Calculated properties

## orthorhombic hafnium molybdenum phosphide (HfMoP2) [Imm2, no. 44], -0.8% uniaxial strain along [001]
DFT (PBE) results
mean density of states in a window of roughly ±0.2 eV centred on E_F: 0.192 states/eV per atom
mean carrier speed at the Fermi energy: 2.974 10⁵ m/s
strain energy: 0.636 meV per atom
uniaxial normal stress (compression negative): -1.539 GPa

## monoclinic PdPt3SiGe3 [Pm, no. 6]
PBE+rVV10L results
mean density of states in a window of roughly ±0.2 eV centred on E_F: 0.248 states/eV per atom

## cubic intermetallic NaIn [Fd-3m, no. 227]
DFT (PBE) results
mean density of states in a window of roughly ±0.2 eV centred on E_F: 0.255 states/eV per atom
mean carrier speed at the Fermi energy: 7.461 10⁵ m/s

## orthorhombic intermetallic Ni3Zn3Sn2 [Pmm2, no. 25], +2% uniaxial strain along [001], other dimensions held
DFT (PBE) results
mean density of states in a window of roughly ±0.2 eV centred on E_F: 0.457 states/eV per atom
strain energy: 1.376 meV per atom
uniaxial normal stress (compression negative): 1.657 GPa

## orthorhombic intermetallic FeNiCdZn [Pmm2, no. 25], +2.4% biaxial strain in the (001) plane, other dimensions held
DFT (PBE) results
mean density of states in a window of roughly ±0.2 eV centred on E_F: 0.683 states/eV per atom
mean carrier speed at the Fermi energy: 3.161 10⁵ m/s
spin polarization around the Fermi energy: -53.97 %
largest on-site spin moment: 2.751 μ_B
avg. in-plane stress (+ = tension): 5.295 GPa

## rhombohedral intermetallic CdBe4Au3 [R3, no. 146]
r2SCAN meta-GGA results
mean density of states in a window of roughly ±0.2 eV centred on E_F: 0.195 states/eV per atom

## TiTaGe2Si2 [F222]
AM05 results
mean density of states in a window of roughly ±0.2 eV centred on E_F: 0.281 states/eV per atom

## Ni2In-type Cu2In, at 2.5 GPa
optB88-vdW results
mean density of states in a window of roughly ±0.2 eV centred on E_F: 0.195 states/eV per atom

## orthorhombic mercury antimonide (Hg3Sb) [Pmmm, no. 47], at 4 GPa
PBE+D3(BJ) results
mean density of states in a window of roughly ±0.2 eV centred on E_F: 0.424 states/eV per atom
mean carrier speed at the Fermi energy: 9.382 10⁵ m/s

## CuSn4 [I4/mmm], on the lattice of CuIn4
DFT (PBE) results
mean density of states in a window of roughly ±0.2 eV centred on E_F: 0.518 states/eV per atom

## orthorhombic intermetallic TiRu3Al6 [Amm2, no. 38], +2% biaxial strain in the (010) plane, other dimensions held
DFT (PBE) results
mean density of states in a window of roughly ±0.2 eV centred on E_F: 0.436 states/eV per atom

## PbGe [P-3m1]
DFT (PBEsol) results
mean density of states in a window of roughly ±0.2 eV centred on E_F: 0.168 states/eV per atom

## rhombohedral hafnium tungsten carbide (Hf4WC5) [R-3m, no. 166]
LDA (VWN) results
mean density of states in a window of roughly ±0.2 eV centred on E_F: 0.212 states/eV per atom

## orthorhombic intermetallic WAg [Cmmm, no. 65]
rVV10 results
mean density of states in a window of roughly ±0.2 eV centred on E_F: 0.706 states/eV per atom
mean carrier speed at the Fermi energy: 5.643 10⁵ m/s

## Co4N [Pm-3m]
DFT (PBE) results
mean density of states in a window of roughly ±0.2 eV centred on E_F: 1.331 states/eV per atom
spin polarization around the Fermi energy: -81.00 %
largest on-site spin moment: 1.945 μ_B
measured: Co4N (Pm-3m): ordered moment 1.48 μB (film, for Co, 300 K, XMCD)

## orthorhombic ordered Hf0.8Ti0.2Si [Immm, no. 71]
LAK results
mean density of states in a window of roughly ±0.2 eV centred on E_F: 0.222 states/eV per atom

## monoclinic PbTe3S [Cm, no. 8]
optB88-vdW results
remark: doubtful
mean density of states in a window of roughly ±0.2 eV centred on E_F: 0.227 states/eV per atom

## cubic Laves phase CaPt2
DFT (PBE) results
mean density of states in a window of roughly ±0.2 eV centred on E_F: 0.702 states/eV per atom

## TiSnSSe3, sheet, +2% uniaxial strain along a shortest lattice vector
r2SCAN meta-GGA results
mean density of states in a window of roughly ±0.2 eV centred on E_F: 0.182 states/eV per atom
strain energy: 2.277 meV per atom
uniaxial stress (tension positive): 1.032 N/m

## trigonal intermetallic CoNiIn [P3m1, no. 156], +3% biaxial strain in the (0001) plane
LAK results
mean density of states in a window of roughly ±0.2 eV centred on E_F: 0.504 states/eV per atom
spin polarization around the Fermi energy: -36.63 %
largest on-site spin moment: 1.674 μ_B

## hexagonal barium strontium zinc germanide (BaSrZn2Ge2) [P-6m2, no. 187]
LAK results
mean density of states in a window of roughly ±0.2 eV centred on E_F: 0.261 states/eV per atom

## TaMoS2Se2 [P-6m2]
PBE+D3(BJ) results
mean density of states in a window of roughly ±0.2 eV centred on E_F: 0.450 states/eV per atom

## orthorhombic AlB3Sb2P2 [Pmm2, no. 25]
PBE+D3(BJ) results
mean density of states in a window of roughly ±0.2 eV centred on E_F: 0.194 states/eV per atom

## cubic hafnium carbide (HfC) [Fm-3m, no. 225], on the lattice of NbC
DFT (PBE) results
mean density of states in a window of roughly ±0.2 eV centred on E_F: 0.137 states/eV per atom
G_H: 229.2 GPa
Young's modulus (Voigt–Reuss–Hill average): 562.1 GPa
C11: 736.5 GPa
C12: 144.4 GPa
C44: 193.1 GPa
measured: unstrained HfC (B1 NaCl, Fm-3m): C11 500 GPa (298 K), C12 114 GPa (298 K), C44 180 GPa (298 K); unstrained HfC (Fm-3m): shear modulus 193 GPa (300 K); unstrained HfC (rock salt, Fm-3m): Young's modulus 424 GPa